formula & space group & case & functional & volume per atom [A^3/atom] & experiment \\
\hline
akimotoite (MgSiO3) & R-3 & +3% biaxial strain in the (0001) plane & r²SCAN & 9.2 & unstrained MgSiO3 (R-3): volume 8.75 Å³/atom (diffraction) \\
cubic CoPt & Pm$\bar{3}$m, No. 221 & under 4 GPa pressure & PBEsol & 12.9 & CoPt (P4/mmm) at ambient pressure: volume 13.34 Å³/atom (diffraction) \\
orthorhombic PbSiGe$_{6}$ & Amm2, No. 38 & +0.8% strain applied along the [010] axis & PET-OMat-S (machine-learned potential) & 25.8 & - \\
tetragonal CdZnO$_{2}$ & P$\bar{4}$m2, No. 115 & (001) in-plane biaxial strain of -1.2% & PBEsol & 13.8 & - \\
hexagonal ZrTiN$_{2}$ & P$\bar{6}$m2, No. 187 & - & MACE-MPA-0 (machine-learned potential) & 11.1 & - \\
KBiZr2O6 & Amm2 & at 8 GPa & PBEsol & 13.6 & - \\
CoNi2Si6 & I4/mmm & - & PET-OMat-S (machine-learned potential) & 13.0 & - \\
FeCo2Si & Fm-3m & - & PBE & 11.2 & - \\
orthorhombic Zn$_{3}$CTe & Pmmm, No. 47 & under 4 GPa pressure & LDA & 15.7 & - \\
tetragonal K2SnBr6 & P4/mnc & +1% uniaxial strain along [100] & PBE & 35.7 & - \\
Au2ZnIn & P-6m2 & at 0.5 GPa & CHGNet 0.3.0 (machine-learned potential) & 20.8 & - \\
orthorhombic W$_{2}$MoSi$_{6}$ & C222, No. 21 & (001) in-plane biaxial strain of +1% & CHGNet 0.3.0 (machine-learned potential) & 13.7 & - \\
hexagonal Ti$_{2}$InC & P6$_{3}$/mmc, No. 194 & under 3 GPa pressure & PW91 & 14.9 & - \\
willemite-II Si$_{3}$N$_{4}$ & - & - & SevenNet-0+D3(BJ) (machine-learned potential) & 9.6 & Si3N4 (P63/m): volume 10.42 Å³/atom (diffraction) \\
Si2GeSn & P3m1 & +2.4% biaxial strain in the (11-20) plane & SevenNet-l3i5 (machine-learned potential) & 25.2 & - \\
trigonal AgNiSn$_{2}$ & P$\bar{3}$m1, No. 164 & - & SevenNet-0 (machine-learned potential) & 20.5 & - \\